Simulation summary

Ga₂Al₂TeSe₅ in P1; HSE06; calculated bandgap energy 1.89 eV
ordered Mg₀.₅Cd₀.₅S in Cm; GLLB-SC; calculated bandgap energy 3.88 eV
NaTe in Pbam; HSE06; calculated bandgap energy 0.77 eV
RuPt2 in I4/mmm, (001) surface, 5.8 Å film; optB88-vdW; calculated bandgap energy 0.00 eV
YScRh₂Te₂ in P4̄m2; evGW0@r²SCAN; calculated bandgap energy 0.69 eV
Nb, (001) film, about 14 Å thick, with Mo for the outermost Nb; HSE12; calculated bandgap energy 0.00 eV
Zr₂CoGe₂ in C2/m, (010)-oriented surface, 7.9 Å thick; HSE06; calculated bandgap energy 0.00 eV
Ca2CdSb2 in Pnma; SG4; calculated bandgap energy 0.18 eV
Cs2MgSi in Cmcm; B1WC; calculated bandgap energy 0.95 eV
PdAuAg₄ in C2/m, (100)-oriented surface, 17.0 Å thick; HSE12; calculated bandgap energy 0.00 eV
CaCu₈As₄ in I4/m, (101)-oriented surface, 3.6 Å thick; HSE06; calculated bandgap energy 0.00 eV
Ga2AlAsTe3 in Cm, (010) surface, 8.2 Å film; HSE03; calculated bandgap energy 1.66 eV
Sr₄PdAu₃Zn₄ in Pm; r²SCAN+D3(BJ); calculated bandgap energy 0.00 eV
Ir₃PtAl₄ in Pmmm; r2SCAN; calculated bandgap energy 0.00 eV
TiTaNbRh in P4mm; mBEEF; calculated bandgap energy 0.00 eV
orthorhombic SrCuO₂, (100)-oriented surface, 5.4 Å thick; r²SCAN+D3(BJ)-ATM; calculated bandgap energy 0.00 eV; vs measured: SrCuO2 (Cmcm): optical gap = 1.42 eV (roughly, for light polarised along the Cu–O chains, at 300 K, by optical absorption and photoreflectance, on a single crystal)
Cu₃Ge in Pm3̄m; HISS; calculated bandgap energy 0.00 eV
Cu2SiS3 in Cmc21; SCAN0; calculated bandgap energy 3.41 eV; vs measured: Cu2SiS3 (phase not stated): band gap = 2.56 eV
Sc₃Ag₂RhGe₃ in Amm2; r2SCAN; calculated bandgap energy 0.00 eV
V3W3Cr2, (010) film, about 8 Å thick ({110} on the underlying tetragonal axes), with Nb for the outermost V; HSE12s; calculated bandgap energy 0.00 eV
Cs₂KRbMg₂Cd₂Sb₄ in Fmm2; HSE06; calculated bandgap energy 0.83 eV
GdPtSi in I4₁md, (100)-oriented surface, 8.2 Å thick; HSE06; calculated bandgap energy 0.00 eV
NbAu in P4/mmm, (110)-oriented surface, 12.0 Å thick; HSE06; calculated bandgap energy 0.00 eV
ordered Sr₀.₅Ca₀.₅Te₂ in P4/nbm; SCAN0; calculated bandgap energy 1.67 eV
RbHI2 in I4/mcm; evGW@r²SCAN; calculated bandgap energy 6.59 eV
Cu₆InSn in P6̄m2; BEEF-vdW; calculated bandgap energy 0.00 eV
Ba3Ti2O6 in I4/mmm, (101) surface, 11.7 Å film; r2SCAN; calculated bandgap energy 0.00 eV
MgPtPd₄ in Cmmm, (010)-oriented surface, 17.4 Å thick; HSE06; calculated bandgap energy 0.00 eV
Na₂ScO₆I in R3̄, (112̄0)-oriented surface, 5.5 Å thick; HSE06; calculated bandgap energy 3.22 eV
scheelite-type LuVO4 in I41/a; DD-r²SCANH; calculated bandgap energy 5.02 eV; vs measured: LuVO4 (I41/amd): band gap = 3.8 eV (single crystal)
BaMg2P2O8 in P-3, (10-11) surface, 12.0 Å film; HSE06; calculated bandgap energy 5.93 eV
chalcopyrite AgInSe₂ in I4̄2d; r2SCAN; calculated bandgap energy 0.37 eV; vs measured: band gap = 1.18 eV